Computed values

- Pb3MgS3Se [#160]: PET-MAD-S 1.6 (machine-learned potential) (remark: without LO-TO splitting) top optical phonon 288 cm-1
- LiScAuGa [F-43m]: QSGW calculated band gap 0.71 eV
- NiPd2RuGe2 [#115], under uniaxial strain of +0.5% in the [001] direction: HSE06 lowest optical phonon at the zone centre (negative if imaginary) 81.37 cm⁻¹
- ZnSrO2 [#166], -2% equibiaxial strain in (10-10): SevenNet-0 (machine-learned potential) volume 19.3 Å³/atom; vs experiment: unstrained ZnSrO2 (Pnma): volume = 13.90 Å³/atom (diffraction)
- PtCuY2 [#225]: HSE06 volume 21.1 Å³/atom
- Tl2PdF3Br [Amm2]: GAM (remark: doubtful: it relaxed to a cell whose proportions differ from the given one's by over 8%) hole mass (harmonic mean over directions) 2.618 m_e, highest zone-centre vibration of the computed cell 429.0 cm⁻¹
- AuAgK6O2 [#187]: HSE06 calculated band gap 1.77 eV
- Al4MgSr [#191]: SCAN energy of formation -0.17 eV/atom
- Sr2GeI6 [#166]: r²SCAN+D3(BJ) energy of formation -1.63 eV/atom
- ZnLi2SiSe4 [#82]: MS2 (remark: doubtful: it includes the strain energy of another functional's geometry) energy of formation -0.88 eV/atom
- MgCdBaTe3 [#63]: PBEsol bulk modulus 34 GPa
- Zn4CdO5 [#160]: PBEsol (remark: without LO-TO splitting) top optical phonon 567 cm-1
- SiC [#44], +1.6% equibiaxial strain in (100): r²SCAN (remark: without LO-TO splitting) top optical phonon 888 cm-1; vs experiment: unstrained SiC (3C (zinc blende), F-43m): highest zone-centre phonon = 797.5 cm⁻¹ (292 K, FTIR reflectance)
- Nb2Ta3TiC6 [#156]: AM05 volume 10.8 Å³/atom
- Sc4Y [#139]: PBEsol (remark: without LO-TO splitting) top optical phonon 199 cm-1
- alpha-Ge3N4, +3.6% equibiaxial strain in (11-20): PBEsol static permittivity 10.4; vs experiment: Ge3N4 (phase not stated): static permittivity = 6.5 (film)
- Sc2HfAu [P4/mmm]: PBEsol elastic Debye temperature 235.8 K
- Nb4Ta3Zr [#123]: PBEsol phonon-limited resistivity at 300 K 30.3 μΩ cm
- YKS2 [#166], +2% equibiaxial strain in (11-20): PBEsol lowest optical phonon at the zone centre (negative if imaginary) 92.82 cm⁻¹, mean electronic relative permittivity 4.927, long-wavelength refractive index (mean over directions) 2.220
- Pb5SSe2Te2 [#160]: TASK (remark: doubtful) mean electron mass 0.18 m_e
- Hf2WAg [P4/mmm]: rev-vdW-DF2 volume 18.8 Å³/atom
- SnRbAs [#160]: r²SCAN (remark: without LO-TO splitting) top optical phonon 215 cm-1
- L12 Pd3Ti, +2% equibiaxial strain in (001): r²SCAN density 10.16 g/cm³, mean distance to the nearest neighbour 2.750 Å, shortest distance from Ti to its first shell of neighbours 2.750 Å, longest distance from Ti to its first shell of neighbours 2.808 Å, strain normal to the (001) plane -2.205 %
- Ba2Sr2AsSbBr2 [P2/m]: HSE06 energy of mixing from Sr4AsSbBr2 and Ba4AsSbBr2 in the P2/m structure 16.83 meV/atom
- Ga2Cu2HfMg [#164]: PBEsol bulk modulus 92 GPa
- SnAg2 [#2]: PBEsol density of states within about 0.4 eV of the Fermi level 0.325 states/eV per atom
- NbCsO3 [#160]: r²SCAN+D3(BJ)-ATM calculated band gap 3.55 eV
- Cs2TeF4Br2 [I4/mmm]: TASK (remark: doubtful) mean electron mass 1.09 m_e
- CuPtMg4Ge2 [#187]: HSE06 energy of formation -0.33 eV/atom
- fluorite-type CoSi2 [Fm-3m], +2% biaxial strain in the (001) plane, other dimensions held: LDA density of states within about 0.2 eV of the Fermi level 0.357 states/eV per atom, mean Fermi velocity 7.288 10⁵ m/s, energy relative to the unstrained cell 12.84 meV/atom, mean in-plane stress, positive in tension 7.771 GPa
- GeSi2 [#164], +3% biaxial strain in (0001), no Poisson relaxation: HSE12 calculated band gap 1.23 eV
- La2MgN2 [#139]: SOGGA volume 18.7 Å³/atom